Calculations on fcc elemental silver (under an applied pressure of 1.5 GPa) with DFT (PBEsol) (remark: doubtful) yield a density of states N(E) averaged over approximately EF ± 0.2 eV of 0.262 states/eV per atom. Calculations on α-scandium with DFT (PBEsol) yield a density of states N(E) averaged over approximately EF ± 0.2 eV of 1.940 states/eV per atom, a Fermi velocity averaged over the Fermi surface of 2.365 10⁵ m/s, a Drude ħω_p (rms average over x, y and z) of 3.936 eV, an ωp (basal plane) of 3.218 eV, an intraband plasma frequency ωp (E ∥ c) of 5.077 eV and a directionally averaged resistivity–mean free path product of 8.740 10⁻¹⁶ Ω m². With DFT (PBE), we obtain for hcp Mg [P63/mmc] a density of states N(E) averaged over approximately EF ± 0.2 eV of 0.381 states/eV per atom and a Fermi velocity averaged over the Fermi surface of 9.950 10⁵ m/s. With DFT-LDA, we obtain for rock-salt SnAs [Fm-3m] a density of states N(E) averaged over approximately EF ± 0.2 eV of 0.308 states/eV per atom and a Fermi velocity averaged over the Fermi surface of 15.22 10⁵ m/s. Calculations on AlB2-type niobium diboride [P6/mmm] (uniaxial strain ε = -0.5% along [0001]) with rev-vdW-DF2 yield a density of states N(E) averaged over approximately EF ± 0.2 eV of 0.343 states/eV per atom, a Fermi velocity averaged over the Fermi surface of 8.193 10⁵ m/s, a strain energy of 0.245 meV/atom and a uniaxial stress (+ tensile, − compressive) of -1.742 GPa. With r2SCAN meta-GGA, we obtain for cubic Laves phase YPt2 (at the lattice parameters of LaPt2) a density of states N(E) averaged over approximately EF ± 0.2 eV of 0.555 states/eV per atom. With optB86b-vdW, we obtain for L12 PdCu3 [Pm-3m] (+1.6% biaxial strain in the (001) plane) a density of states N(E) averaged over approximately EF ± 0.2 eV of 0.371 states/eV per atom, a strain energy of 2.688 meV/atom and a mean in-plane stress σ∥ (positive = tensile) of 2.040 GPa. Calculations on Ti3W3Al2 [R32] with DFT (PBEsol) yield a density of states N(E) averaged over approximately EF ± 0.2 eV of 1.115 states/eV per atom, a VRH shear modulus G of 69.40 GPa, a VRH Young's modulus of 184.8 GPa, a stiffness matrix element C11 of 271.6 GPa, a stiffness matrix element C12 of 133.7 GPa and a stiffness matrix element C13 of 139.5 GPa. In experiments on unstrained TaC (Fm-3m), the plasma energy is 7.9 eV (fit to optical phase data). Calculations on rock salt tantalum monocarbide (uniaxial strain ε = +2.4% along [001]) with DFT (PBEsol) yield a density of states N(E) averaged over approximately EF ± 0.2 eV of 0.319 states/eV per atom, a Fermi velocity averaged over the Fermi surface of 9.479 10⁵ m/s, a Drude ħω_p (rms average over x, y and z) of 8.178 eV, an ωp (basal plane) of 8.239 eV, an intraband plasma frequency ωp (E ∥ c) of 8.056 eV and a directionally averaged resistivity–mean free path product of 7.075 10⁻¹⁶ Ω m². Calculations on AgMo3 [P4/mmm] with DFT (PBE) (remark: doubtful) yield a density of states N(E) averaged over approximately EF ± 0.2 eV of 0.987 states/eV per atom. Calculations on LaAl2Sb2 [P-3m1] (on the lattice of LaAl2Ge2) with r2SCAN meta-GGA yield a density of states N(E) averaged over approximately EF ± 0.2 eV of 0.561 states/eV per atom, a Drude ħω_p (rms average over x, y and z) of 5.222 eV, an ωp (basal plane) of 5.513 eV, an intraband plasma frequency ωp (E ∥ c) of 4.584 eV, a directionally averaged resistivity–mean free path product of 12.93 10⁻¹⁶ Ω m² and a basal-plane resistivity scaling figure of merit (ρ0λ) of 11.72 10⁻¹⁶ Ω m². Calculations on alpha-Ta2C [P-3m1] with AM05 yield a density of states N(E) averaged over approximately EF ± 0.2 eV of 0.232 states/eV per atom and a Fermi velocity averaged over the Fermi surface of 4.409 10⁵ m/s. Calculations on rock-salt ScAs [Fm-3m] (-1.2% biaxial strain in the (001) plane) with DFT (PBE) yield a density of states N(E) averaged over approximately EF ± 0.2 eV of 0.135 states/eV per atom, a Drude ħω_p (rms average over x, y and z) of 3.206 eV, an ωp (basal plane) of 3.227 eV, an intraband plasma frequency ωp (E ∥ c) of 3.163 eV, a directionally averaged resistivity–mean free path product of 36.07 10⁻¹⁶ Ω m² and a basal-plane resistivity scaling figure of merit (ρ0λ) of 35.60 10⁻¹⁶ Ω m². Calculations on NbRuRhAl [P4mm] with r2SCAN+D3(BJ) yield a density of states N(E) averaged over approximately EF ± 0.2 eV of 0.592 states/eV per atom and a Fermi velocity averaged over the Fermi surface of 4.380 10⁵ m/s. With rSCAN, we obtain for TiAl3 (titanium trialuminide) [P4/mmm] (at the lattice parameters of CoAl3) a density of states N(E) averaged over approximately EF ± 0.2 eV of 0.659 states/eV per atom. With r2SCAN meta-GGA, we obtain for beta-brass (CuZn) [Pm-3m] a density of states N(E) averaged over approximately EF ± 0.2 eV of 0.236 states/eV per atom, a Fermi velocity averaged over the Fermi surface of 14.01 10⁵ m/s, a Drude ħω_p (rms average over x, y and z) of 9.883 eV and a directionally averaged resistivity–mean free path product of 7.086 10⁻¹⁶ Ω m².